| formula | symmetry | theory | average volume per atom [A^3/atom] | experiment |
|---|---|---|---|---|
| monoclinic CaFeO(BO3) | Cm | DFT-r2SCAN | 11.1 | - |
| trigonal K2SiF6 (potassium hexafluorosilicate) | P-3m1 | DFT-HSE06 | 14.0 | K2SiF6 (Fm-3m): volume = 14.99 Å³/atom (diffraction) |